Li1 Nb1 O2 (P63/mmc), uniaxially strained by -2.4% along [0001]
functional: PBEsol
electron band mass: 1.52 mₑ

Y2Se2HI (Pmm2), +3% biaxial strain in the (010) plane
functional: PET-MAD-S 1.6 (machine-learned potential)
strain energy E_s: 11.30 meV/atom
mean in-plane stress σ_∥ (positive = tensile): 2.252 GPa

ordered ScTeCl0.5I0.5 (P3m1)
functional: optB88-vdW
volume: 31.0 A^3/atom

ordered GaSb0.75P0.25 (P-43m)
functional: LDA
volume: 25.9 A^3/atom

rock-salt ScS (Fm-3m)
functional: PBE
DOS within ~0.2 eV of E_F: 0.546 states/eV per atom
average electron speed at the Fermi level: 7.125 10⁵ m/s
Voigt–Reuss–Hill shear modulus: 53.20 GPa
VRH-averaged elastic modulus E: 135.6 GPa
stiffness matrix element C11: 237.3 GPa
stiffness matrix element C12: 31.80 GPa

Mo1 S6 Sn1 Ti1 (Cm)
functional: LAK
remark: doubtful: it includes the strain energy of another functional's geometry
ΔE_f: -0.81 eV atom⁻¹

GeSiO4 (Cmmm), on the lattice of SnSiO4
functional: PBEsol
remark: without LO-TO splitting
ω_max(Γ): 710 cm-1

Mo1 O5 W1 (Amm2)
functional: PET-OMAD-S (machine-learned potential)
volume: 13.1 A^3/atom

Bi3 Sb1 Se3 Te3 (Cm), (001) plane strained biaxially by +3%
functional: LDA
volume: 30.8 A^3/atom

Sr2TiMoO6 (I4/m), -1% biaxial strain in the (110) plane
functional: PBEsol
volume: 11.9 A^3/atom

Bi3 La1 (Pm-3m)
functional: PBEsol
remark: doubtful
average electron speed at the Fermi level: 8.153 10⁵ m/s

ordered Mg0.4Zn0.6O (R3m)
functional: PBEsol
calculated energy gap: 1.28 eV
experimental value: Mg0.4Zn0.6O (alloy, wurtzite, P63mc): optical gap = 4.35 eV (film, 298 K, direct-gap plot, excitonic edge, barrier layer, optical transmittance)

InTaO4 (Cmmm), -2% biaxial strain in the (100) plane
functional: PBE
a-axis length: 6.887 angstrom
cell length b: 6.955 angstrom
c-axis length: 3.102 angstrom
calculated density: 8.040 g cm⁻³
average nearest-neighbour interatomic distance: 2.013 angstrom
shortest bond length from In to its first coordination sphere: 2.136 angstrom

NbPCl (P-6m2), at 3 GPa
functional: PBE+D3(BJ)
a-axis length: 3.214 angstrom
c-axis length: 23.48 angstrom
calculated density: 5.038 g cm⁻³
average nearest-neighbour interatomic distance: 2.483 angstrom
shortest bond length from Nb to its first coordination sphere: 2.422 angstrom
longest Nb bond length in the first coordination shell: 2.529 angstrom

Ba2 Br3 Hf2 P3 (P-6m2), using the Ba2Hf2P3Cl3 cell parameters
functional: LDA
calculated energy gap: 0.00 eV

ordered Ga0.5Al0.5P (Pmc21), uniaxially strained by +2.4% along [001]
functional: PBE
electron band mass: 0.28 mₑ

ordered Sn0.5Si0.5C (P-4m2), uniaxially strained by -1.6% along [100]
functional: HSE06
calculated lowest direct band-gap energy E_dir: 2.682 eV

ordered Mg0.25Hg0.25Zn0.5S (P3m1), (0001) plane strained biaxially by -1.2%
functional: PBE
strain energy E_s: 2.311 meV/atom
mean in-plane stress σ_∥ (positive = tensile): -1.319 GPa

F1 H1 Y1 (F-43m), under an applied pressure of 12 GPa
functional: PBE
DOS within ~0.2 eV of E_F: 0.379 states/eV per atom
average electron speed at the Fermi level: 4.657 10⁵ m/s

cubic CsPbBr3
functional: PBEsol
calculated lowest direct band-gap energy E_dir: 1.440 eV

Au1 Rb1 Se1 (Cmcm), (100) plane strained biaxially by +0.8%
functional: r²SCAN
reciprocal of the direction-averaged inverse hole effective mass: 0.812 mₑ

cubic ReO3, uniaxially strained by -1% along [001]
functional: r²SCAN
average electron speed at the Fermi level: 8.848 10⁵ m/s
strain energy E_s: 2.895 meV/atom
tension-positive uniaxial stress: -6.685 GPa

scotlandite (PbSO3), (010) plane strained biaxially by +2.25%
functional: PBEsol
volume: 14.9 A^3/atom
experimental value: unstrained PbSO3 (P21/m): volume = 14.77 Å³/atom (diffraction)

Ag1 B2 C2 Li1 (P-3m1)
functional: MACE-MPA-0 (machine-learned potential)
lowest Γ-point phonon frequency excluding acoustic modes (imaginary reported as negative): -78.95 cm-1